Compound & Symmetry & System & Functional & Net magnetic moment [μB per atom] & measured \\
\hline
TiVO4 & P21/c & -1.5% biaxial strain in the (001) plane, other dimensions held & DFT-LDA & 0.17 & - \\
PtPdNi₂ & Pmmm, orthorhombic & - & WC & 0.54 & - \\
CoFe & Cmmm & +3% uniaxial strain along [100] & DFT (PBE) & 2.17 & unstrained Fe0.5Co0.5 (Pm-3m): saturation moment per atom 2.42 μB (magnetization) \\
VSe & P63mc & - & DFT (PBE) & 1.50 & - \\
1T-VS2 & P-3m1 & - & DFT-LDA & 0.00 & - \\
LaVO₃ & Pnma, orthorhombic & under biaxial strain of +1% in the (001) plane, other dimensions fixed & DFT (PBEsol) & 0.40 & - \\
VSSe & P-6m2 & spins ferromagnetic & WC & 0.23 & - \\
ZrNbMn & Imma, orthorhombic & - & PW91 & 0.00 & - \\